Calculated properties

We ran WC on AgHf₄C₂S [P6̄m2, No. 187] and found that its electronic DOS in a window of about ±0.2 eV centered on the Fermi energy is 0.503 states/eV per atom.
We ran r²SCAN+rVV10 on NiYB₂ [Amm2, No. 38] (+0.75% axial strain in the [100] direction) and found that its cell volume per atom is 13.6 Å³/atom.
We ran rVV10 on MoNbSeTe₃ [P3m1, No. 156] and found that its cell volume per atom is 26.1 Å³/atom.
When ZrSeTe [P3̄m1, No. 164] is calculated with r²SCAN+rVV10, the cell volume per atom is 28.4 Å³/atom.
When PtS (platinum(II) sulfide) [P4₂/mmc, No. 131] is calculated with r2SCAN, the lattice constant a is 3.496 angstrom, the c is 6.112 angstrom, the density is 10.10 g/cm^3 and the mean NN distance is 2.322 angstrom. As measured, it has a = 3.47, c = 6.109 Å (tetragonal) and a density of 10.25 g/cm³ (tetragonal, 298 K).
We ran AM05 on Cd₂SrBa₂ [P3̄m1, No. 164] and found that its computed band gap is 0.00 eV.
When SrSn2Te3 [C2/m] is calculated with MACE-MPA-0 (machine-learned potential), the cell volume per atom is 34.9 Å³/atom.
When Mn2CoGe [F-43m] (+1.5% uniaxial strain along [001]) is calculated with HSE06, the cell volume per atom is 13.4 Å³/atom.
When ScCaS₂ [P6₃/mmc, No. 194] is calculated with mBEEF, the electronic DOS in a window of about ±0.2 eV centered on the Fermi energy is 0.456 states/eV per atom.
We ran HISS on Hf₃S₂SeTe₃ [R3, No. 146] (remark: doubtful) and found that its computed minimum direct energy gap is 1.544 eV.
We ran LDA on HgMgSi₂Sb₄ [I4̄, No. 82] and found that its hole conductivity effective mass (directional harmonic mean) is 0.089 m₀.
When GeTe (germanium telluride) [Cmcm, No. 63] is calculated with LDA (remark: doubtful: it relaxed to a cell whose proportions differ from the given one's by over 8%), the lowest ω_opt(Γ) (< 0 if imaginary) is 13.75 cm⁻¹.
We ran LDA on InSn₃O [Pm3̄m, No. 221] (-1% isotropic strain within the (001) plane) and found that its computed band gap is 0.00 eV.
When ZnHfF6 [R-3] is calculated with PET-MAD-S 1.6 (machine-learned potential), the G_VRH is 20.70 GPa, the Young's modulus (Voigt–Reuss–Hill average) is 42.11 GPa, the elastic stiffness coefficient c11 is 37.35 GPa, the elastic stiffness coefficient c12 is -16.89 GPa, the elastic stiffness coefficient c13 is 16.55 GPa and the elastic stiffness coefficient c33 is 70.15 GPa.
When MnFe2Ge [Fm-3m] is calculated with HSE06 (remark: doubtful), the lowest ω_opt(Γ) (< 0 if imaginary) is -264.7 cm⁻¹.
When ScBiSb₂S₆ [R3m, No. 160] is calculated with SevenNet-l3i5+D3(BJ) (machine-learned potential), the lowest ω_opt(Γ) (< 0 if imaginary) is 25.68 cm⁻¹.
When Ta₃V₂ [R3̄m, No. 166] is calculated with LDA, the computed band gap is 0.00 eV.
We ran r2SCAN on ZrHf₃Y₄As₄ [C2/m, No. 12] (remark: without LO-TO splitting) and found that its ω_max(Γ) is 230 cm⁻¹.
When GaAgMgS₃ [Cm, No. 8] is calculated with r²SCAN+D3(BJ), the cell volume per atom is 21.6 Å³/atom.
When Ni3Sn-type InNi₃ (-1.6% axial strain in the [11̄00] direction) is calculated with PET-OMat-S (machine-learned potential), the strain energy is 1.459 meV atom⁻¹ and the σ (uniaxial, tension positive) is -2.256 GPa.
We ran r2SCAN on ScGaN2 [P-3m1] and found that its computed band gap is 0.93 eV.
We ran r2SCAN on AlCuNiMo [F4̄3m, No. 216] and found that its cell volume per atom is 13.0 Å³/atom.
We ran rVV10 on GeAsSe [Pnna] (+3% biaxial strain in the (001) plane) and found that its lowest ω_opt(Γ) (< 0 if imaginary) is 27.05 cm⁻¹.
When Te₄AsP₃I₄ [P3m1, No. 156] is calculated with r²SCAN+D3(BJ), the hole conductivity effective mass (directional harmonic mean) is 0.454 m₀, the maximum zone-centre vibrational frequency of the computational cell is 296.7 cm⁻¹ and the formation energy referenced to the P3m1 phases of TeAsI and TePI is 0.085 meV atom⁻¹.
When VIrGa [P-62m] is calculated with LAK, the electronic DOS in a window of about ±0.2 eV centered on the Fermi energy is 0.467 states/eV per atom.
We ran PET-MAD-S 1.6 (machine-learned potential) on Zr3GeO8 [I-42m] (+1% biaxial strain in the (110) plane) and found that its cell volume per atom is 11.1 Å³/atom. In experiments on unstrained Zr3GeO8 (I-42m), the volume is 10.91 Å³/atom (diffraction).
We ran r2SCAN on GaNbO4 [I-4] (remark: without LO-TO splitting) and found that its ω_max(Γ) is 1031 cm⁻¹.
We ran PBEsol on ZnCoSb [F4̄3m, No. 216] and found that its elastic stiffness coefficient c44 is 45.12 GPa, its ħω_p (directional average) is 6.133 eV, its direction-averaged ρλ is 7.775 10⁻¹⁶ Ω m², its Voigt-Reuss-Hill Poisson ratio ν_VRH is 0.347, its longitudinal wave velocity of the polycrystalline aggregate is 4.660 km/s and its S-wave velocity of the polycrystalline material is 2.256 km/s.
When BaLaS2F [P4/nmm] is calculated with optPBE-vdW, the heat of formation is -2.86 eV/atom.
We ran HSE06 on Cd₃BeS₂Se₂ [R3m, No. 160] and found that its computed band gap is 1.86 eV.
When SnCuLaS₃ [P2₁/m, No. 11] is calculated with PBEsol, the lowest ω_opt(Γ) (< 0 if imaginary) is 44.09 cm⁻¹, the mean high-frequency relative permittivity is 9.450 and the direction-averaged n(0) is 3.074.
When Pt₈RuFe₃ [C2/m, No. 12] is calculated with SevenNet-l3i5 (machine-learned potential) (remark: not the ground state; doubtful: it relaxed to a cell whose proportions differ from the given one's by over 8%), the G_VRH is 63.01 GPa, the Young's modulus (Voigt–Reuss–Hill average) is 174.6 GPa, the maximum zone-centre vibrational frequency of the computational cell is 233.7 cm⁻¹, the Voigt-Reuss-Hill Poisson ratio ν_VRH is 0.386, the longitudinal wave velocity of the polycrystalline aggregate is 4.403 km/s and the S-wave velocity of the polycrystalline material is 1.899 km/s.